Simulation summary

ZrTi2NiSi4 (Pm) was studied in PBEsol (remark: doubtful: the average over energy may be far from the value at the Fermi level itself, and can even change the other way), where its density of states within about 0.2 eV of the Fermi level equals 0.573 states/eV per atom.

tantalum indium sulfide (TaInS₂) (P6̄m2) (+1% uniaxial strain along [1-100]) was studied in PBE, where its density of states within about 0.2 eV of the Fermi level equals 0.315 states/eV per atom, its mean Fermi velocity equals 5.081 10⁵ m/s, its energy relative to the unstrained cell equals 0.871 meV/atom and its uniaxial stress, positive in tension equals 1.261 GPa.

Within vdW-DF-C09, D022 Al₃Ta (+2% uniaxial strain along [001]) is found to have a density of states within about 0.2 eV of the Fermi level of 0.163 states/eV per atom, a mean Fermi velocity of 3.502 10⁵ m/s, an energy relative to the unstrained cell of 5.100 meV/atom and a uniaxial stress, positive in tension of 5.085 GPa.

A 2D slab of cobalt bromide (CoBr₂) was studied in PBEsol, where its density of states within about 0.2 eV of the Fermi level equals 1.690 states/eV per atom, its spin polarisation near the Fermi level equals -95.49 % and its largest spin moment on one atom equals 2.429 μB.

Within optB86b-vdW, ordered Hf₀.₅Zr₀.₅N (P6̄m2) (+0.5% uniaxial strain along [1-100]) is found to have a density of states within about 0.2 eV of the Fermi level of 0.266 states/eV per atom, an energy relative to the unstrained cell of 0.371 meV/atom and a uniaxial stress, positive in tension of 2.224 GPa.

Within PBEsol, iridium cobalt nickel silicide (IrCoNi₂Si₄) (Pm) is found to have a density of states within about 0.2 eV of the Fermi level of 0.350 states/eV per atom.

NbSiC₂ (P3m1) was studied in PBE, where its density of states within about 0.2 eV of the Fermi level equals 0.250 states/eV per atom, its shear modulus (Hill average) equals 74.61 GPa, its Young's modulus (Hill average) equals 198.4 GPa, its elastic constant C11 equals 338.6 GPa, its elastic constant C12 equals 100.6 GPa and its elastic constant C13 equals 125.0 GPa.

Within LDA, hafnium molybdenum nitride (HfMoN₂) (P4/mmm) (on the lattice of HfZrN2) is found to have a density of states within about 0.2 eV of the Fermi level of 0.707 states/eV per atom and a mean Fermi velocity of 4.651 10⁵ m/s.

Within PBE, Fe₅Co₃ intermetallic (Cmmm) (+0.75% biaxial strain in the (001) plane) is found to have a density of states within about 0.2 eV of the Fermi level of 0.715 states/eV per atom, a spin polarisation near the Fermi level of -51.29 %, a largest spin moment on one atom of 2.636 μB, an energy relative to the unstrained cell of 1.237 meV/atom and a mean in-plane stress, positive in tension of 2.505 GPa.

Within PBEsol, niobium molybdenum sulfide (NbMoS₄) (P6̄m2) (+1% uniaxial strain along [1-100]) is found to have a density of states within about 0.2 eV of the Fermi level of 0.430 states/eV per atom.

As measured, unstrained MnB2 (P6/mmm) has an ordered moment of 2.6 μB (powder, for Mn, neutron diffraction). MnB2 (P6/mmm) (+4.5% shear strain between [11-20] and [0001]) was studied in LDA (remark: not the ground state), where its density of states within about 0.2 eV of the Fermi level equals 0.340 states/eV per atom, its mean Fermi velocity equals 4.608 10⁵ m/s, its spin polarisation near the Fermi level equals -0.21 % and its largest spin moment on one atom equals 1.682 μB.

VAsF (Cmmm) was studied in PBEsol (remark: not the ground state), where its density of states within about 0.2 eV of the Fermi level equals 0.661 states/eV per atom, its spin polarisation near the Fermi level equals 59.20 % and its largest spin moment on one atom equals 1.708 μB.

Within r2SCAN, LaCa₂CP (P4mm) (at 4 GPa) (remark: doubtful: the cell's symmetry or starting geometry may have kept it from a lower structure) is found to have a density of states within about 0.2 eV of the Fermi level of 0.252 states/eV per atom.

Within r2SCAN, rhombohedral Sb (R-3m) (+2.25% biaxial strain in the (0001) plane) (remark: doubtful) is found to have a density of states within about 0.2 eV of the Fermi level of 0.054 states/eV per atom.

ordered Nb₀.₂₅Ta₀.₇₅Si (Pmm2) (on the lattice of ZrTa3Si4) was studied in rev-vdW-DF2, where its density of states within about 0.2 eV of the Fermi level equals 0.402 states/eV per atom.

rock-salt GeC (+3% biaxial strain in the (001) plane, other dimensions held) was studied in GFN1-xTB (tight binding), where its density of states within about 0.2 eV of the Fermi level equals 0.511 states/eV per atom, its mean Fermi velocity equals 5.682 10⁵ m/s, its energy relative to the unstrained cell equals 21.67 meV/atom and its mean in-plane stress, positive in tension equals 10.31 GPa.

Pd2Pt2GeSi3 (Pm) was studied in vdW-DF-cx, where its density of states within about 0.2 eV of the Fermi level equals 0.285 states/eV per atom.

Within LDA, Ga₂Li₂Se₃Te (P3m1) (remark: doubtful) is found to have a density of states within about 0.2 eV of the Fermi level of 0.226 states/eV per atom.

LiGa₃ intermetallic (Pm3̄m) (on the lattice of LuGa3) was studied in PBEsol, where its density of states within about 0.2 eV of the Fermi level equals 0.405 states/eV per atom, its shear modulus (Hill average) equals 14.71 GPa, its Young's modulus (Hill average) equals 38.60 GPa, its elastic constant C11 equals 57.82 GPa, its elastic constant C12 equals 22.35 GPa and its elastic constant C44 equals 12.98 GPa.

Within r2SCAN+rVV10, In2PBi (R3m) is found to have a density of states within about 0.2 eV of the Fermi level of 0.135 states/eV per atom.

Si₂VMo₂N₅ (R3m) (+1.5% uniaxial strain along [0001], other dimensions held) was studied in r2SCAN, where its density of states within about 0.2 eV of the Fermi level equals 0.389 states/eV per atom.

Within r2SCAN, Ge2SiC (Cm) (+4.5% uniaxial strain along [001]) is found to have a density of states within about 0.2 eV of the Fermi level of 0.101 states/eV per atom, an energy relative to the unstrained cell of 20.50 meV/atom and a uniaxial stress, positive in tension of 8.336 GPa.

MgRuP2 (R3m) was studied in PBEsol (remark: doubtful: the average over energy may be far from the value at the Fermi level itself, and can even change the other way), where its density of states within about 0.2 eV of the Fermi level equals 0.833 states/eV per atom.

ordered Cu₂Sb₀.₅As₀.₅ (P4mm) was studied in MS2, where its density of states within about 0.2 eV of the Fermi level equals 0.308 states/eV per atom.

Within PBE, Pt₄Pd intermetallic (R3̄m) (+1.6% biaxial strain in the (0001) plane, other dimensions held) is found to have a density of states within about 0.2 eV of the Fermi level of 1.974 states/eV per atom, an energy relative to the unstrained cell of 12.19 meV/atom and a mean in-plane stress, positive in tension of 7.340 GPa.

palladium platinum telluride (PdPtTe₂) (P3̄m1) (+2.4% uniaxial strain along [1-100]) was studied in TPSS, where its density of states within about 0.2 eV of the Fermi level equals 0.493 states/eV per atom.

barium arsenide (BaAs₂) (P6/mmm) was studied in PBEsol, where its density of states within about 0.2 eV of the Fermi level equals 0.467 states/eV per atom and its mean Fermi velocity equals 4.460 10⁵ m/s.

Within PBE+D4, silver lithium antimonide (AgLi₂Sb) (Fm3̄m) is found to have a density of states within about 0.2 eV of the Fermi level of 0.287 states/eV per atom, a mean Fermi velocity of 6.380 10⁵ m/s, an elastic constant C11 of 44.85 GPa, an elastic constant C12 of 51.85 GPa and an elastic constant C44 of 45.45 GPa.

ZrNb4C2N3 (R-3m) was studied in WC+SOC, where its density of states within about 0.2 eV of the Fermi level equals 0.424 states/eV per atom.

Within PBE, chromium aluminum tin carbide (Cr₄AlSnC₂) (P6̄m2) (+1.2% biaxial strain in the (0001) plane) is found to have a density of states within about 0.2 eV of the Fermi level of 0.767 states/eV per atom, a spin polarisation near the Fermi level of 16.77 % and a largest spin moment on one atom of 1.138 μB.

Within r2SCAN, ThCr2Si2-type Rh₂BaAs₂ (+1% uniaxial strain along [100]) is found to have a density of states within about 0.2 eV of the Fermi level of 0.679 states/eV per atom, an energy relative to the unstrained cell of 0.816 meV/atom and a uniaxial stress, positive in tension of 1.141 GPa.

BeFeNi₂ intermetallic (P4/mmm) (+0.75% biaxial strain in the (001) plane) was studied in PBEsol, where its density of states within about 0.2 eV of the Fermi level equals 0.542 states/eV per atom, its spin polarisation near the Fermi level equals -21.65 % and its largest spin moment on one atom equals 2.630 μB.